Benchmark for NaLiYb2F8 (Cmcm)

### Volume
| source | value | notes |
|---|---|---|
| DFT (r2SCAN) | 12.22 Å³/atom | calculated |
| measured | 12.33 Å³/atom | diffraction |